DFT results

crystal  symmetry  case  theory  remark  εs  observed
FrCs2I3Cl6  C2/m  -  DFT (r2SCAN)  -  7.6  -
10H-silicon carbide  P3m1  at 12 GPa  DFT-PBEsol  -  10.4  SiC (6H, P63mc) at ambient pressure: static permittivity 10 (300 K)
β-aluminium titanate  Cmcm  -0.75% biaxial strain in the (100) plane  DFT-PBEsol  -  13.5  -
ordered Al0.75In0.25N  P-43m  -  DFT-PBEsol  -  9.4  -
TlKO2  P63/mmc  -  DFT-PBEsol  doubtful  13.3  -
LuFrS2  P63/mmc  on the lattice of FrLuSe2  DFT-PBEsol  -  17.7  -
BZO  I4/mcm  -  DFT-PBEsol  -  55.7  BaZrO3 (Pm-3m): static permittivity 43 (ceramic, at 1 MHz)
lanthanum niobate  I41/a  +1.6% biaxial strain in the (001) plane, other dimensions held  DFT (r2SCAN)  -  17.1  unstrained LaNbO4 (phase not stated): static permittivity 19.3 (ceramic, sintered at 1250 C)
Zn2CdBeSe4  R3m  -  DFT (r2SCAN)  -  9.5  -
LaSeCl  F-43m  -  DFT-PBEsol  -  14.9  -
CuYBaS3  Cmcm  +1.12% shear strain between [001] and [010]  DFT (r2SCAN)  -  14.1  -
SnGe2SiSe8  P-4  -  DFT-PBEsol  -  11.7  -
TiHf3Ba4O12  Amm2  -  DFT-PBEsol  -  42.5  -
RbNaMgO2  C2/c  +3% biaxial strain in the (001) plane  r2SCAN+D3(BJ)  -  11.9  -
Al3AgAs2Se2  P-4m2  -  DFT-PBEsol  doubtful  10.5  -
BaHBr2  P2/m  -  DFT (r2SCAN)  -  8.1  -
CaOBr  C2/m  -  DFT-PBEsol  -  6.0  -
ZnBe3S2Se2  R3m  -1.5% biaxial strain in the (0001) plane  DFT (r2SCAN)  -  7.8  -
HgZnMgO3  P2/m  -  DFT-PBEsol  doubtful  15.3  -
GaAlAg2S2Te2  P1  -  DFT (r2SCAN)  -  9.9  -
Al2GaIn2As5  I-4m2  on the lattice of In2GaAl2P5  DFT-PBEsol  doubtful  12.9  -
wolframite indium niobate  -  -  DFT (r2SCAN)  -  19.7  -
zinc aluminate spinel  -  -3% biaxial strain in the (110) plane, other dimensions held  r2SCAN+D3(BJ)-ATM  -  7.6  unstrained ZnAl2O4 (spinel, Fd-3m): static permittivity 8.5 (ceramic, at microwave frequency)
LiCsGeF6  P312  -  DFT-PBEsol  -  5.6  -
GaAlIn2B2N6  P1  -  DFT-PBEsol  -  11.9  -
Rb2KCsBr4F4  Amm2  -  r2SCAN+D4  -  10.1  -
RbCsTe  P4/nmm  +1.5% biaxial strain in the (001) plane  DFT (r2SCAN)  -  5.9  -
PbZr2HfO8  I-42m  -  DFT-PBEsol  -  67.0  -
Li2Ga2S3Se  C2  +6.75% shear strain between [001] and [010]  DFT (r2SCAN)  -  7.6  -
CaTiO3  R3c  -  r2SCAN+D3(BJ)  -  59.9  CaTiO3 (Pnma): static permittivity 175 (ceramic, microwave frequency)
zinc germanate  I-42m  -  DFT (r2SCAN)  -  7.0  Zn2GeO4 (R-3): static permittivity 7.02 (polycrystal, infrared dispersion analysis)
rock-salt AgCl  Fm-3m  +1.6% uniaxial strain along [111]  DFT (r2SCAN)  -  11.0  unstrained AgCl (rock salt (B1), Fm-3m): static permittivity 12.3 (at 1 MHz)